At the DFT (LDA) level, Ru9Ir7 in No. 156 shows a density of states within about 0.4 eV of the Fermi energy of 0.925 states/eV per atom.

At the HISS+SOC level, a (11-20) slab of In3GaAs4 in No. 156 (t_film = 10.5 Å) shows a calculated direct gap Eg,dir of 1.651 eV. In the lab, bulk In3GaAs4 (alloy, F-43m) shows a band gap of 0.57 eV (13 K, photoluminescence).

According to DFT-PBEsol, a neutral Na vacancy in a sheet of NaTaOCl4 (28-atom cell) (remark: doubtful: the moment doesn't fit the electron count, so bands are partly filled on this k-mesh) has a net spin magnetisation per cell of 0.535 μB and a max. atomic spin moment ms of 0.034 μB.

At the PET-OMat-S (machine-learned potential) level, Pt5Cu7 in No. 156 shows a c44 of 49.84 GPa and a Poisson's ratio (Voigt–Reuss–Hill average) of 0.329.

According to HSE03, a (100) slab of Sc5GeTe4 in No. 87 (t_film = 4.6 Å) has a calculated Eg of 0.00 eV.

At the DFT-HSE06 level, P substituting for B in Sr2Pt6BSb in R-3m (1 in 4) shows a ΔE_sub of 0.15 eV.

At the DFT-HSE06 level, Ti_In (3-fold site) in In3Se4 in No. 166 (1/12 substitution) shows a density of states within about 0.4 eV of the Fermi energy of 0.216 states/eV per atom.

According to HSE12, neutral Ge_Pd (next to 4 Ge, 4 Ni, 4 Pd and 1 Si) in Pd2Ni2GeSi in No. 99 (24 atoms per supercell) has a density of states within about 0.4 eV of the Fermi energy of 0.232 states/eV per atom.

At the rVV10 level, Ag_Al (6-fold site) in brownmillerite Ca2Al2O5 (dopant: Ag, 25%) shows a calculated largest eigenvalue gap in the neighborhood of the Fermi level of 2.098 eV and a calculated energy gap between occupied and unoccupied states of 0.908 eV.

At the Tersoff (force field) level, neutral v_Ge (site 1 of 2) in Ge in No. 136 (48-atom simulation cell, with respect to the elemental phases) shows an E_form of 3.74 eV.

At the DFT (LDA) level, the (100) surface of Hf2RuSi2 in P4/mbm (18.8 Å film) shows a work function of 4.35 eV.

At the DFT-r2SCAN level, Bi substituting for Sn in RbCrSnSe4 in Pm (1 in 4) shows a calculated largest eigenvalue gap in the neighborhood of the Fermi level of 0.501 eV and a calculated energy gap between occupied and unoccupied states of 0.361 eV.

At the WC level, a (110) slab of LiTlSe2 in No. 122 (t_film = 6.3 Å) shows an ionisation energy of 5.66 eV.

According to DFT-r2SCAN, Al_W in SrWO4 in No. 15 (1/4 substitution) has a calculated largest eigenvalue gap in the neighborhood of the Fermi level of 3.207 eV and a calculated energy gap between occupied and unoccupied states of 0.476 eV.

According to r2SCAN+SOC, W_Hf in Hf2AsP in No. 166 (1/32 substitution) has a density of states within about 0.4 eV of the Fermi energy of 0.377 states/eV per atom.

According to SG4, Ti3Ru3Ir2PtSn3 in No. 44 has an average volume per atom of 15.4 Å³ per atom.